First-principles data

Formula & Space group & Method & Cell volume per atom [Å3/atom] & measured \\
\hline
cadmium metaarsenate & P321 & r2SCAN+rVV10 & 10.5 & CdAs2O6 (P-31m): volume 10.91 Å³/atom (293 K, diffraction) \\
NaAcS2 & R-3m & r2SCAN+rVV10 & 26.9 & - \\
4H-indium(III) nitride & P63mc & r2SCAN+rVV10 & 15.5 & - \\
YPd5Tl2 & I4/mmm & DFT-r2SCAN & 18.1 & - \\
Cs2PbC14Bi6 & P-6 & r2SCAN+rVV10 & 22.9 & - \\
Mo2CoAs3 & P63/mmc & DFT-r2SCAN & 15.3 & - \\
PdAg & R-3m & DFT-r2SCAN & 16.0 & - \\
Y8WMo7O24 & P1 & r2SCAN+U & 12.4 & - \\